Calculated properties

Mo2SSe2Te in No. 8, sheet, 4 monolayers | HISS (remark: doubtful) | hole effective mass (harmonic mean over directions): 1.118 m_0
CsAgCl3 in No. 139, neutral antisite silver on the chlorine sublattice (5-fold site), relative to the pure elements, supercell of 40 atoms | r2SCAN+SOC (remark: doubtful: it includes the strain energy of another functional's geometry) | formation energy: 1.27 eV
Ti12Ir2CuNi in Fm-3 | PBEsol | enthalpy of formation: -0.36 eV/atom
Zn2HfSnO6 in No. 14 | r²SCAN (remark: doubtful: the cell and its end members may not have kept one structure) | excess enthalpy over a mechanical mixture of Pnma ZnHfO3 and Pnma ZnSnO3: 0.303 meV/atom
Ti3Fe8Pt in No. 156, neutral iron vacancy defect (site 2 of 4), 36-atom host supercell | PBEsol (remark: doubtful) | electronic DOS in a window of about ±0.4 eV centered on the Fermi energy: 1.176 states/eV per atom | degree of spin polarisation around E_F: -12.48 % | net spin magnetization integrated over the cell: 27.22 Bohr magnetons | largest single-site spin moment (m_max): 1.737 Bohr magnetons
Cu3AgV4O12 in No. 204 | PBEsol | average volume per atom: 9.4 A^3/atom [measured: volume = 9.64 Å³/atom (300 K, diffraction)]
Ba2CuZn7 in No. 115, gallium incorporated on the zinc sublattice (site 2 of 5), dopant: Ga, 14.3% | HSE12s | electronic DOS in a window of about ±0.4 eV centered on the Fermi energy: 0.526 states/eV per atom
Hf3Zr3IrSb2 in P31m | MS-PBEl | electronic DOS in a window of about ±0.4 eV centered on the Fermi energy: 0.738 states/eV per atom
Pd2Cu4Ag in No. 8 | r²SCAN | average volume per atom: 13.4 A^3/atom
TiCu8 in I4/mmm | HSEsol | electronic DOS in a window of about ±0.2 eV centered on the Fermi energy: 0.488 states/eV per atom
chalcopyrite CuGaTe2, platinum incorporated on the gallium sublattice, site fraction 1/8 | HSE06 | calculated max. energy gap near E_F: 0.689 eV | calculated energy separation between the highest filled and lowest empty states: 0.000 eV [measured: undoped CuGaTe2 (chalcopyrite, I-42d): band gap = 1.23 eV]
La2Ni2Ga(010) surface in No. 15, film 11.0 angstroms in thickness | HSEsol | WF: 3.00 eV
MgRh3Zn2O8 in No. 166, neutral rhodium vacancy defect, 28-atom host supercell | HSE06 | electronic DOS in a window of about ±0.4 eV centered on the Fermi energy: 0.260 states/eV per atom
Y3PtAl3Ge2 in P-62m, neutral Ge vacancy, 27-atom cell | HSE06 | electronic DOS in a window of about ±0.4 eV centered on the Fermi energy: 0.303 states/eV per atom
CoPS in No. 29 | PBEsol | calculated band gap E_g: 1.11 eV [measured: CoPS (pyrite-type derivative, tetragonal): band gap = 0.4 eV (298 K)]
LaScPd2(110) surface in No. 123, film 4.8 angstroms in thickness | LDA | WF: 3.10 eV
CaIrNiP2 in I-4m2, As substituting for P, 1 in 10 | PBEsol+DMFT | largest paramagnetic-state d-shell local moment at long times: 0.104 Bohr magnetons | largest instantaneous d-electron local moment: 0.983 Bohr magnetons
RhNi4 in No. 139 | PBEsol | total magnetic moment per atom: 0.62 μB per atom
SrPt3Si2 in P6/mmm, Sn substituting for Si, 1 in 12 | SOGGA | electronic DOS in a window of about ±0.4 eV centered on the Fermi energy: 0.489 states/eV per atom
Ta3Mo3C5N in No. 3 | HSE06 | calculated band gap E_g: 0.00 eV
TiSi2C3(010) surface in No. 44, film 9.6 angstroms in thickness | optB86b-vdW | calculated E_g (direct): 0.347 eV
Ti2Sn3SSe9 in Cm, sheet, 2 layers | r2SCAN+D3(BJ) | calculated band gap E_g: 0.00 eV
InGaAl8P8Sb2 in No. 5 | r²SCAN | average distance d_avg from In to the 4 nearest atoms: 2.628 Å | average distance d_avg from Ga to the 4 nearest atoms: 2.485 Å
SrAuAg in P-6m2, (11-20) surface, 7.1 Å film | r²SCAN | electronic DOS in a window of about ±0.2 eV centered on the Fermi energy: 0.321 states/eV per atom
RhAl5 in No. 140 | TASK | electronic DOS in a window of about ±0.4 eV centered on the Fermi energy: 0.231 states/eV per atom
HfZrTi6Ge4 in No. 38 | BLYP | average volume per atom: 18.0 A^3/atom
Hf6NiSi2 in No. 189, germanium incorporated on the silicon sublattice, site fraction 1/6 | HSE06 | substitution energy E_sub: 0.04 eV
WHg2TlF6(010) surface in No. 71, film 7.8 angstroms in thickness | PET-MAD-S 1.6 (machine-learned potential) | E_surf: 0.08 J m⁻²
SrV3O8 in No. 12 | PBEsol | total magnetic moment per atom: 0.08 μB per atom
Sr2AgAuO4 in C2/m, neutral Ag-on-Sr antisite, 24-atom cell, from the pure elements | r2SCAN+D3(BJ) (remark: doubtful: it includes the strain energy of another functional's geometry) | formation energy: 6.97 eV
Ta2NbCN2(11-20) surface in No. 156, film 7.4 angstroms in thickness | PBEsol | calculated band gap E_g: 0.00 eV
NiCl2 in P63mc, sheet, 2 layers | r2SCAN+rVV10 | conduction band minimum below the vacuum level: 4.98 eV